First-principles data

DFT-r2SCAN run on ZrMoN2 (space group P312, #149) finished: formation energy per atom = -1.02 eV/atom
PET-MAD-S 1.6+D3(BJ) (machine-learned potential) run on SbSe2 (space group C2/m) finished: formation energy per atom = -0.24 eV/atom
r2SCAN+D3(BJ) run on Al2SnTe (space group I-42d, #122) finished: formation energy per atom = -0.13 eV/atom
DFT-HSE06 run on RbLaIn2Cl6 (space group R3, #146) finished: formation energy per atom = -1.81 eV/atom
DFT-PBEsol run on Cu2ZnTiS4 (space group I-42m, #121) finished: formation energy per atom = -0.77 eV/atom
GAM run on ZrSnS2Se2 (space group Cm, #8) (remark: doubtful: it includes the strain energy of another functional's geometry) finished: formation energy per atom = -0.54 eV/atom
AM05 run on Zn2GeO4 (zinc germanate) (space group I-42m, #121) finished: formation energy per atom = -1.47 eV/atom
DFT-PBEsol run on La4Sc (space group I4/m, #87) finished: formation energy per atom = 0.03 eV/atom
MS2 run on Sn4Ge3PbSi2 (space group R3m) (remark: doubtful: it includes the strain energy of another functional's geometry) finished: formation energy per atom = 0.21 eV/atom
GAM run on Zr2PtS2Se4 (space group P3m1, #156) (remark: doubtful: it includes the strain energy of another functional's geometry) finished: formation energy per atom = -0.65 eV/atom
DFT-HSE06 run on Nb2Ta2CN3 (space group P3m1, #156) (remark: doubtful: it includes the strain energy of another functional's geometry) finished: formation energy per atom = -0.92 eV/atom
optB88-vdW run on Cd3Ge3S2Se2Te2 (space group Cm, #8) finished: formation energy per atom = -0.42 eV/atom
r2SCAN+rVV10 run on Pt3InSb (space group P-6m2, #187) finished: formation energy per atom = -0.28 eV/atom
SCAN+rVV10 run on B7N4As3 (space group I-4m2, #119) finished: formation energy per atom = -0.22 eV/atom
MS2 run on TiNbC2 (space group R-3m) (remark: doubtful: it includes the strain energy of another functional's geometry) finished: formation energy per atom = -0.78 eV/atom
DFT-r2SCAN run on Mo2IrNi (space group I4/mmm, #139) finished: formation energy per atom = -0.12 eV/atom
MS-B86bl run on D022 NbAl3 (space group I4/mmm) (remark: doubtful: it includes the strain energy of another functional's geometry) finished: formation energy per atom = -0.43 eV/atom
MS0 run on Ti2AuB2 (space group Cmmm) (remark: doubtful: it includes the strain energy of another functional's geometry) finished: formation energy per atom = -0.79 eV/atom
PET-OMAD-S (machine-learned potential) run on Pt5AuIn2 (space group I4/mmm) finished: formation energy per atom = -0.34 eV/atom
PET-OMat-S (machine-learned potential) run on Mg2Ru2P (space group P4/mbm) finished: formation energy per atom = -0.40 eV/atom
DFT-r2SCAN run on MnAgF6 (space group R-3, #148) (remark: doubtful) finished: formation energy per atom = -2.14 eV/atom
AM05 run on epsilon-Fe2N-type divanadium carbide finished: formation energy per atom = -0.54 eV/atom [experimental value: V2C (phase not stated): formation enthalpy -146 kJ/mol, or -0.504 eV/atom (298 K)]
vdW-DF-cx run on V4NiGaC2 (space group P-6m2, #187) (remark: doubtful: it includes the strain energy of another functional's geometry) finished: formation energy per atom = -0.50 eV/atom
MS-B86bl run on CuNiSn (space group P4/nmm) (remark: doubtful: it includes the strain energy of another functional's geometry) finished: formation energy per atom = -0.11 eV/atom
r2SCAN+SOC run on Zr2Ti2AsSb (space group I4mm, #107) finished: formation energy per atom = -0.90 eV/atom
DFT-PBEsol run on A15 V3Au finished: formation energy per atom = -0.09 eV/atom
AM05 run on Ca2AuAl7 (space group P-4m2, #115) (remark: doubtful: it includes the strain energy of another functional's geometry) finished: formation energy per atom = -0.27 eV/atom
r2SCAN+rVV10 run on BaSrW2O8 (space group I-4) finished: formation energy per atom = -2.90 eV/atom
DFT-r2SCAN run on keutschite (AgCu2AsS4) finished: formation energy per atom = -0.26 eV/atom
DFT-PBEsol run on Ti4AuSiC2 (space group P-6m2, #187) finished: formation energy per atom = -0.81 eV/atom
DFT-PBEsol run on Mg2Si (magnesium silicide) (space group Fm-3m, #225) finished: formation energy per atom = -0.16 eV/atom [experimental value: formation enthalpy -67 kJ/mol]
r2SCAN+SOC run on In3Al4P4Sb3 (space group R3m) (remark: doubtful: it includes the strain energy of another functional's geometry) finished: formation energy per atom = -0.33 eV/atom